Simulation summary

Q: What does DFT-PBEsol give for ordered Mg0.375Cd0.125Zn0.5S [P3m1]?
A: The volume is 21.1 Å³/atom.

Q: What does DFT-PBEsol give for Pd4Ni [C2/m]?
A: The volume is 13.9 Å³/atom.

Task: estimate the GFN1-xTB (tight binding) result for ordered In0.25Ga0.5Al0.25P [P-42m].
Answer: volume 22.9 Å³/atom

Q: What does DFT-HSE06 give for Na2PbHgCl6 [R3]?
A: The volume is 27.4 Å³/atom.

Q: What does HISS give for Sr2VWO6 [Fm-3m] (remark: not the ground state; doubtful: the cell isn't fully relaxed)?
A: The volume is 12.2 Å³/atom.

In experiments on Nb3Au (Pm-3n), the volume is 17.73 Å³/atom (diffraction).
Q: What does DFT-r2SCAN give for A15 Nb3Au?
A: The volume is 17.7 Å³/atom.

Task: estimate the DFT-HSE06 result for LiCuInAlTe4 [I-4].
Answer: volume 30.1 Å³/atom

Q: What does DFT-r2SCAN give for YScInN3 [P3m1] (-2% biaxial strain in the (0001) plane)?
A: The volume is 12.5 Å³/atom.